Computed values

When OsBiSe (P2₁/c, no. 14) is calculated with HSE, the calculated band gap is 1.3 eV. When Ba₃FeSn₂O₉ (P3̄m1, no. 164) is calculated with HISS, the calculated band gap is 0.0 eV. When AgBrCl (Cm, no. 8) is calculated with HSE06+D3(BJ), the calculated band gap is 0.0 eV. When ZrTiGe₂Te₂ (P4mm, no. 99) is calculated with HSE, the calculated band gap is 0.0 eV. When Zr₂Pt₂AlBi (I4̄2d, no. 122) is calculated with r²SCAN, the calculated band gap is 1.1 eV. When a (112̄0) slab of LaYCu₂Si₂ (P3̄m1, no. 164) (slab thickness = 8.3 Å) is calculated with HSE12s+SOC, the calculated band gap is 0.0 eV. We ran HISS on a slab cut parallel to the (101̄0) plane of Y₃Rh₂Au₃ (around 12 Å in thickness, indices relative to the ordered structure's axes) and found that its calculated band gap is 0.0 eV. We ran HSE06+D3(BJ) on an atomically thin sheet of Mg₂VBr₆ (C2/m, no. 12) (thickness 1 layer) and found that its calculated band gap is 4.3 eV. When Zr₃S₂Te₃Se (P1, no. 1) is calculated with HSE06+D3(BJ), the calculated band gap is 0.4 eV. When a slab cut parallel to the (101̄0) plane of La₂PdAl₆ (~10 Å thick, indexed on the ordered crystal's axes, outermost Al replaced by In) is calculated with HSE, the calculated band gap is 0.0 eV. When Ag₃Cd (Pm3̄m, no. 221) is calculated with r²SCAN, the calculated band gap is 0.0 eV. We ran GGA-PBEsol on a (110) slab of Mg₂Sc₂Cu (I4/mmm, no. 139) (slab thickness = 9.2 Å) and found that its calculated band gap is 0.0 eV. When a slab cut parallel to the (101̄0) plane of Ba₂LaAg₆ (thickness ≈ 7 Å, indexed as {11-20} in the underlying hexagonal cell, Hg substituted for the outermost Ag) is calculated with HISS, the calculated band gap is 0.0 eV. We ran HSE on NiPSe₃ (C2/m, no. 12) (remark: not the ground state) and found that its calculated band gap is 1.6 eV. When NiPSe3 (C2/m) is measured, the optical gap is 1.2 eV. We ran r2SCAN+rVV10 on an atomically thin sheet of ZrSnS₄ (P2₁/m, no. 11) (N = 2 layers) and found that its calculated band gap is 1.6 eV. When a slab cut parallel to the (0001) plane of Au₈AgZn₆ (~11 Å thick, indexed on the ordered crystal's axes, outermost Au replaced by Pd) is calculated with HSE, the calculated band gap is 0.0 eV. We ran HSE on full-Heusler ScAu₂Al and found that its calculated band gap is 0.0 eV. Measurements on ScAu2Al (Fm-3m) find a band gap of 0 eV (a metal, no gap). We ran HISS on a slab cut parallel to the (100) plane of HfRhSi (roughly 13 Å in thickness, outermost Hf sites occupied by Ti) and found that its calculated band gap is 0.0 eV. When CsRbPb₂Br₆ (P4/mmm, no. 123) is calculated with mTASK, the calculated band gap is 3.2 eV. When a (100) slab of Au₅BiS₄ (P1̄, no. 2) (slab thickness = 4.0 Å) is calculated with r²SCAN, the calculated band gap is 0.0 eV. When PdZrWSe₆ (Cm, no. 8) is calculated with HSEsol, the calculated band gap is 0.0 eV. We ran GGA-PBEsol on a (100) slab of Nb₆WPd (I4/mmm, no. 139) (slab thickness = 11.4 Å) and found that its calculated band gap is 0.0 eV. We ran r2SCAN+SOC on YbCuAs₂ (P4/nmm, no. 129) and found that its calculated band gap is 0.0 eV. We ran HSE on a (100) slab of Mg₃ZnGa₄ (Immm, no. 71) (slab thickness = 6.0 Å) and found that its calculated band gap is 0.0 eV. We ran r²SCAN on a (010) slab of IrGeP (Pmn2₁, no. 31) (slab thickness = 10.8 Å) and found that its calculated band gap is 0.0 eV. We ran GGA-PBEsol on TiW2Mn (P4/nmm) and found that its calculated band gap is 0.0 eV. When AlInN₂ (P4/mmm, no. 123) is calculated with rSCAN, the calculated band gap is 1.9 eV. Experimentally, Al0.5In0.5N (alloy, wurtzite, P63mc) has an optical gap of 2.56 eV (film, sputtered on sapphire, degenerate n-type 10^20-10^21 cm-3, Burstein-Moss shifted). We ran HISS on a (101) slab of V₈Ru (I4/mmm, no. 139) (slab thickness = 11.2 Å) and found that its calculated band gap is 0.0 eV. When the (110) surface of YScIrNi (F-43m) (9.2 Å film) is calculated with HSE, the calculated band gap is 0.0 eV. We ran HSE on a (101̄0) slab of Zr₃Ru₂NiGa₃ (P6̄2m, no. 189) (slab thickness = 12.3 Å) and found that its calculated band gap is 0.0 eV. We ran GGA-PBEsol on SrPo (Fm-3m) and found that its calculated band gap is 1.4 eV. When Mn₂PtAl₃ (P4/mmm, no. 123) is calculated with HSE, the calculated band gap is 0.0 eV.